{"compound": "ZrTiO4", "space_group": "Pmmm", "system": "+2.4% uniaxial strain along [010], other dimensions held", "method": "SevenNet-l3i5 (machine-learned potential)", "strain energy per atom [meV/atom]": 8.591, "σ (uniaxial, tension positive) [GPa]": 9.165}
{"compound": "Pb3CdSnTe5", "space_group": "R3m", "system": "R3m order with 21% unlike pairs", "method": "r²SCAN", "calculated energy gap [eV]": 0.5}
{"compound": "palladium silver copper oxide (PdAgCuO4)", "space_group": "#74", "system": "-1% biaxial strain parallel to (001)", "method": "GGA-PBEsol", "near-Fermi-level density of states (DOS, window half-width ≈ 0.4 eV) [states/eV per atom]": 0.461, "strain energy per atom [meV/atom]": 1.070, "mean in-plane stress σ∥ (positive = tensile) [GPa]": -1.329}
{"compound": "Ba2IrRhBi2F2", "space_group": "#115", "method": "PET-MAD-S 1.6 (machine-learned potential)", "shear modulus (VRH average) [GPa]": 22.23, "Young's modulus E in the Hill approximation [GPa]": 58.64, "C11 [GPa]": 95.15, "C12 [GPa]": 31.18, "C13 [GPa]": 47.60, "C33 [GPa]": 54.91}
{"compound": "Mo2SSeTe2", "space_group": "#156", "method": "N12-SX", "remark": "doubtful", "calculated energy gap [eV]": 0.4}
{"compound": "Zr-Fe-Co compound ZrFeCo4", "space_group": "#216", "system": "-1.2% biaxial strain parallel to (001)", "method": "GGA-PBEsol", "strain energy per atom [meV/atom]": 3.563, "mean in-plane stress σ∥ (positive = tensile) [GPa]": -3.727}
{"compound": "Ta-Mo compound Ta3Mo4", "space_group": "#139", "method": "r²SCAN-L", "near-Fermi-level density of states (DOS, window half-width ≈ 0.2 eV) [states/eV per atom]": 0.537}
{"compound": "ZrSiS4", "space_group": "I41/amd", "method": "HSE", "calculated smallest direct gap [eV]": 2.707, "shear modulus (VRH average) [GPa]": 44.04, "Young's modulus E in the Hill approximation [GPa]": 113.3, "C11 [GPa]": 142.9, "C12 [GPa]": 30.63, "C13 [GPa]": 62.64}
{"compound": "TaMoSi2C4", "space_group": "P3m1", "method": "WC", "near-Fermi-level density of states (DOS, window half-width ≈ 0.2 eV) [states/eV per atom]": 0.405}
{"compound": "MnFe2Si", "space_group": "Fm-3m", "system": "+1% biaxial strain in the (001) plane", "method": "CHGNet 0.3.0 (machine-learned potential)", "volume [Å^3/atom]": 11, "observed": "unstrained MnFe2Si (Fm-3m): volume 10.92 Å³/atom (diffraction)"}
{"compound": "KRuO3", "space_group": "P21/c", "method": "GGA-PBEsol", "remark": "doubtful: the cell isn't fully relaxed", "volume [Å^3/atom]": 20}
{"compound": "potassium calcium lead iodide (K2CaPbI6)", "space_group": "#225", "method": "GGA-PBEsol", "calculated energy gap [eV]": 2.9}